InGaCuO4 [R3m] was studied in HSEsol, where its largest local spin magnetic moment μ_spin equals 0.775 Bohr magnetons.

Within PBEsol, a neutral Co-on-Si antisite (next to 4 Co) in NiCo3Si8 [Cmmm] (24-atom cell) (remark: doubtful) is found to have a largest local spin magnetic moment μ_spin of 0.523 Bohr magnetons.

Within PBE, the C_N defect (site 1 of 6) in AlIn2N3 [P3m1] (with 5.56% carbon) is found to have a largest local spin magnetic moment μ_spin of 0.140 Bohr magnetons.

Within r2SCAN, a 2D sheet of PtMnSe4 is found to have a largest local spin magnetic moment μ_spin of 3.276 Bohr magnetons.

A 2D sheet of CrPSe4 [C2/m] (1-layer) was studied in rev-vdW-DF2, where its largest local spin magnetic moment μ_spin equals 2.814 Bohr magnetons.

The N_O defect in montroydite (HgO) (substituted fraction x = 1/16) was studied in PBE+D3(BJ) (remark: doubtful), where its largest local spin magnetic moment μ_spin equals 0.604 Bohr magnetons.

Within PBEsol+U, elpasolite CrKCs2F6 is found to have a largest local spin magnetic moment μ_spin of 2.472 Bohr magnetons.

Within PBE+U, the (0001) surface plane of 1T-MnLi2O2 (15.7-Å-thick slab) is found to have a largest local spin magnetic moment μ_spin of 4.511 Bohr magnetons.

Within LDA+U, MnCuO2 [P-1] is found to have a largest local spin magnetic moment μ_spin of 3.744 Bohr magnetons. Measurements on it find an ordered moment of 3.03 μB (triclinic low-temperature crednerite (C-1 setting), for Mn, 4 K, neutron powder diffraction).

corundum V2O3 [R-3c] was studied in RPBE, where its largest local spin magnetic moment μ_spin equals 1.056 Bohr magnetons. Experimentally, V2O3 (R-3c) has an ordered moment of 1.2 μB (for V).

Within PBE, the Nb_Zr defect (site 1 of 2) in TiZr2SiO8 [I-4m2] (substituted fraction x = 1/6) is found to have a largest local spin magnetic moment μ_spin of 0.601 Bohr magnetons.

Within PBEsol, Mn3Sn [P63/mmc] is found to have a largest local spin magnetic moment μ_spin of 1.642 Bohr magnetons. Experiment gives Mn3Sn (P63/mmc) an ordered moment of 3 μB (for Mn, by neutron diffraction).

ScFeO3 [R32] was studied in PBE, where its largest local spin magnetic moment μ_spin equals 3.944 Bohr magnetons. Experimentally, ScFeO3 (R3c) has an ordered moment of 3.71 μB (for Fe, roughly, at 5 K).

Within PBEsol, Pd3Co2Fe [Cm] is found to have a largest local spin magnetic moment μ_spin of 2.861 Bohr magnetons and a formation energy referenced to the Cm phases of FeCo5 and FePd5 of 54.97 meV/atom.

Within PBEsol, the Nb_Hf defect (site 1 of 2) in ordered Hf0.75Zr0.25O2 [Amm2] (substituted fraction x = 1/6) (remark: doubtful: two programs disagree under PBEsol) is found to have a largest local spin magnetic moment μ_spin of 0.725 Bohr magnetons.

The Te_Se defect in MnSe [R-3m] (substituted fraction x = 1/14) was studied in PBEsol, where its largest local spin magnetic moment μ_spin equals 4.082 Bohr magnetons.

The O_F defect in Cs4HFI2 [Cmmm] (substituted fraction x = 1/4) was studied in PBE (remark: doubtful), where its largest local spin magnetic moment μ_spin equals 0.939 Bohr magnetons.

Cr2S3 [R-3] was studied in r2SCAN+rVV10, where its largest local spin magnetic moment μ_spin equals 2.454 Bohr magnetons. Experiment gives Cr2S3 (R-3) an ordered moment of 1.72 μB (β, for Cr, 4.2 K, Cr I site).

Within PBEsol, the In_Zn defect in zinc-blende ZnSe [F-43m] (substituted fraction x = 1/16) is found to have a largest local spin magnetic moment μ_spin of 0.187 Bohr magnetons.

Within revPBE, ZnCr2O4 [I41/amd] is found to have a largest local spin magnetic moment μ_spin of 2.635 Bohr magnetons.

The Co_Pd defect in PtPdCs4C4 [P-3m1] (substituted fraction x = 1/4) was studied in HSE06 (remark: doubtful: the cells may be in different spin or electronic states, so their differences needn't come from the stated change), where its largest local spin magnetic moment μ_spin equals 1.921 Bohr magnetons.

Within WC, a neutral Se interstitial in marcasite-type FeSe2 [Pnnm] (24-atom cell) is found to have a largest local spin magnetic moment μ_spin of 0.720 Bohr magnetons.

Al11GeH36 [C2/m] was studied in PBE (remark: doubtful: the moment doesn't fit the electron count, so bands are partly filled on this k-mesh), where its largest local spin magnetic moment μ_spin equals 0.046 Bohr magnetons.

Within LDA, IrMgSr3O6 [R-3c] is found to have a largest local spin magnetic moment μ_spin of 0.343 Bohr magnetons.